MgZn4O5 (P3m1), -0.5% biaxial strain in the (0001) plane / MACE-MPA-0 (machine-learned potential) / volume per atom 12.3 A^3/atom
Al6MoO12 (R-3) / PET-MAD-S 1.6 (machine-learned potential) / volume per atom 9.0 A^3/atom
CoPtAl2 (P4/mmm), +2% biaxial strain in the (001) plane / CHGNet 0.3.0 (machine-learned potential) / volume per atom 13.3 A^3/atom
ordered Al0.25In0.75N (Cm) / GGA-PBE / volume per atom 14.8 A^3/atom
RuCoAl2 (Fm-3m) / GGA-PBEsol / volume per atom 12.3 A^3/atom
InAuPdSn (P3m1) / r²SCAN / volume per atom 21.3 A^3/atom
Pb2SnTiO6 (P4/mmm), at 12 GPa / SevenNet-0 (machine-learned potential) / volume per atom 12.5 A^3/atom
CdTe, +2.4% uniaxial strain along [110] / r²SCAN / volume per atom 35.5 A^3/atom [experiment: unstrained CdTe (F-43m): volume 34.01 Å³/atom (diffraction)]